Simulation summary

cubic HgS2 (Pa-3) by PET-MAD-S 1.6 (machine-learned potential) => volume 23 Å³/atom
orthorhombic Cs2ZnS2 (Ibam) by LDA => volume 30 Å³/atom
trigonal MgLu2C2 (P-3m1) by PET-OMAD-S (machine-learned potential) => elastic constant C44 98.34 GPa, Poisson's ratio (Hill average) 0.377, longitudinal speed of sound in a polycrystal 4.224 km/s, transverse speed of sound in a polycrystal 1.880 km/s, elastic Debye temperature 257.8 K
zinc-blende InP (F-43m), -1.2% biaxial strain in the (110) plane by PBE => density 4.678 g/cm³, mean distance to the nearest neighbour 2.556 Å, shortest distance from In to its first shell of neighbours 2.556 Å, longest distance from In to its first shell of neighbours 2.568 Å, strain normal to the (110) plane 0.830 % [lab value: unstrained InP (zincblende, F-43m): density = 4810 kg/m³ (298 K)]
vacancy-ordered double perovskite Cs2SnBr6 by HSE06@PBE => calculated smallest direct gap 2.361 eV
cubic Ba2BiTaSe6 (Fm-3m) by HSE06@PBE => calculated band gap 1.4 eV
monoclinic Cd8Se3Te5 (Pm), Pm-type order, 54% pairs of dissimilar atoms by LAK (remark: doubtful: it includes the strain energy of another functional's geometry) => energy relative to the Pm order with 46% unlike pairs -2.714 meV/atom
beta-TaNO, +1% uniaxial strain parallel to [100] by PBE => volume 11 Å³/atom [lab value: unstrained TaNO (P21/c): volume = 10.76 Å³/atom (diffraction)]
rock-salt LiCl by PBE => formation energy -1.8 eV/atom [lab value: formation enthalpy = -408.3 kJ/mol (at 298 K)]
Si-III, under an applied pressure of 3 GPa by r²SCAN => volume 18 Å³/atom [lab value: Si (Ia-3) at ambient pressure: volume = 18.26 Å³/atom (diffraction)]
orthorhombic TiMoSi4 (F222), +2% uniaxial strain parallel to [100] by PBEsol => volume 14 Å³/atom
zinc-blende CdTe (F-43m), +2.4% uniaxial strain parallel to [001] by PBE+D3(BJ) => volume 35 Å³/atom [lab value: unstrained CdTe (F-43m): volume = 34.01 Å³/atom (diffraction)]
VOBr, two-dimensional structure, in the TiOBr lattice by r2SCAN+rVV10 => magnetic moment 0.7 μB/atom
hexagonal MnSb (P63/mmc), B4-type starting model by SevenNet-l3i5 (machine-learned potential) => energy relative to the P63/mmc structure 273.4 meV/atom
beta-Ga2O3 (C2/m) by BLYP (remark: doubtful: it includes the strain energy of another functional's geometry) => formation energy -1.9 eV/atom [lab value: formation enthalpy = -1080 kJ/mol, or -2.24 eV/atom (298 K)]
FePtNi6 (P4/mmm) by r²SCAN => magnetic moment 1.0 μB/atom
ScSbSe2Te, two-dimensional structure by HSE06 => calculated smallest direct gap 1.039 eV
tetragonal AlGaP2 (P-4m2), -3% equibiaxial strain in (001) by WC => electron effective mass 0.36 m_e
RuCoSi4 (R-3m) by PBEsol => volume 14 Å³/atom
cubic MnCoNi2 (F-43m) by LDA => magnetic moment 1.4 μB/atom
Na2TaNbO6 (Pm) by LDA (remark: doubtful) => hole mass (harmonic mean over directions) 1.585 m_e
InPS4 (I-4), -1.5% uniaxial strain along [001] by PBEsol => calculated band gap 2.2 eV [lab value: unstrained InPS4 (I-4): band gap = 3.44 eV]
orthorhombic Li4BaMgSi2 (Pmm2), -3.6% biaxial strain parallel to (100), zero out-of-plane strain by MACE-MPA-0 (machine-learned potential) (remark: doubtful: it relaxed to a cell whose proportions differ from the given one's by over 8%) => energy relative to the unstrained cell 11.82 meV/atom, mean in-plane stress, positive in tension -2.755 GPa
cubic BaTaO3 (Pm-3m) by PBE => shear modulus (Hill average) 96.52 GPa, Young's modulus (Hill average) 245.2 GPa, elastic constant C11 336.4 GPa, elastic constant C12 98.19 GPa, elastic constant C44 83.84 GPa, Poisson's ratio (Hill average) 0.270
monoclinic Cu2CrF5 (C2/c) by PBE+U => formation energy -2.1 eV/atom
monoclinic NbV3O8 (Cm), alternating spin-up and spin-down (010) planes by r²SCAN => volume 12 Å³/atom
tetragonal Eu2SnTiO6 (P4/mmm) by LDA => largest spin moment on one atom 6.656 μB
Al3P2As (Imm2) by PBE => hole mass (harmonic mean over directions) 0.309 m_e, shear modulus (Hill average) 45.92 GPa, Young's modulus (Hill average) 114.8 GPa, Poisson's ratio (Hill average) 0.249, Vickers hardness (empirical estimate) 6.933 GPa
trigonal TaSi7C8 (P3m1) by revPBE => density of states within about 0.4 eV of the Fermi level 0.164 states/eV per atom
orthorhombic Cd5Ga3 (Pmmm), in the In5Ga3 lattice by PBEsol => calculated band gap 0.0 eV
diamond-cubic Ge (Fd-3m) by RPBE => volume 25 Å³/atom [lab value: volume = 22.63 Å³/atom (298 K, diffraction)]
MoSe2, two-dimensional structure by GFN1-xTB (tight binding) => calculated smallest direct gap 1.302 eV